DFT results

1. ordered Sc₀.₅In₀.₅N [P4/nmm, tetragonal]: SevenNet-0 (machine-learned potential) volume 12.2 Å³ per atom
2. RbAuICl [R3m]: DFT-r2SCAN volume 50.4 Å³ per atom
3. Ga6PAs5 [P3m1]: PET-MAD-S 1.6+D3(BJ) (machine-learned potential) volume 22.0 Å³ per atom
4. ordered Mg₀.₄Hg₀.₄Zn₀.₂S [R3m, rhombohedral], (112̄0)-plane biaxial strain: -2.25%: r2SCAN+rVV10 volume 22.6 Å³ per atom
5. rubidium indium oxide RbInO₂ [R3̄m, rhombohedral], under uniaxial strain of -1.5% in the [0001] direction: DFT-PBEsol volume 15.2 Å³ per atom
6. Rh2ZnIn [P4/mmm], +2% biaxial strain in the (110) plane: DFT-HSE06 volume 15.2 Å³ per atom
7. LaCu4In [F-43m]: PET-OMat-S (machine-learned potential) volume 17.0 Å³ per atom
8. Ta4NiCo [I422], +1% uniaxial strain along [001]: SevenNet-l3i5 (machine-learned potential) volume 15.7 Å³ per atom
9. Heusler AlCu₂Ti, under uniaxial strain of +1.5% in the [110] direction: AM05 volume 13.3 Å³ per atom; vs experimental value: unstrained AlCu2Ti (Fm-3m): volume = 13.66 Å³/atom (diffraction)
10. CdSe [Pmmn]: DFT-r2SCAN volume 31.4 Å³ per atom; vs experimental value: CdSe (P63mc): volume = 28.05 Å³/atom (diffraction)
11. magnesium vanadium oxide Mg₃VO₄ [Cmmm, orthorhombic]: DFT-PBEsol (remark: not the ground state) volume 9.5 Å³ per atom
12. NaF₂H [P6₃/mmc, hexagonal]: DFT-r2SCAN volume 11.6 Å³ per atom; vs experimental value: NaF2H (R-3m): volume = 11.98 Å³/atom (diffraction)
13. potassium sodium niobium selenide K₂NaNbSe₄ [I4̄2m, tetragonal]: DFT-r2SCAN volume 29.8 Å³ per atom
14. copper yttrium chloride CuYCl₄ [I4̄, tetragonal]: vdW-DF3-opt2 volume 26.1 Å³ per atom
15. zirconium titanium indium boride ZrTi₂InB [P4/mmm, tetragonal]: DFT-r2SCAN volume 17.5 Å³ per atom
16. SiBr2Cl [C2/m]: DFT (LDA) volume 26.6 Å³ per atom
17. Ti2NbAl5 [I4/mmm]: DFT-r2SCAN volume 15.8 Å³ per atom
18. SrCu₂ intermetallic [P6/mmm, hexagonal]: DFT-HSE06 volume 23.1 Å³ per atom
19. strontium indium arsenide Sr₃In₂As₄ [C2/m, monoclinic]: DFT-HSE06 volume 30.6 Å³ per atom
20. MoPt2-type Ni₂V, (010)-plane biaxial strain: +1.6%: HSE12s volume 11.0 Å³ per atom; vs experimental value: unstrained Ni2V (Immm): volume = 11.57 Å³/atom (diffraction)
21. Mg₂RuGa₃ intermetallic [R3̄m, rhombohedral], (0001)-plane biaxial strain: -1%: SevenNet-l3i5 (machine-learned potential) volume 16.6 Å³ per atom
22. SrGeO₂ [Pmmn, orthorhombic]: DFT-r2SCAN volume 19.5 Å³ per atom
23. Cd₅PbTe₅S [R3, rhombohedral]: DFT-PBEsol volume 33.6 Å³ per atom
24. BaPtAu₄ intermetallic [Cmmm, orthorhombic]: DFT-HSE06 volume 21.6 Å³ per atom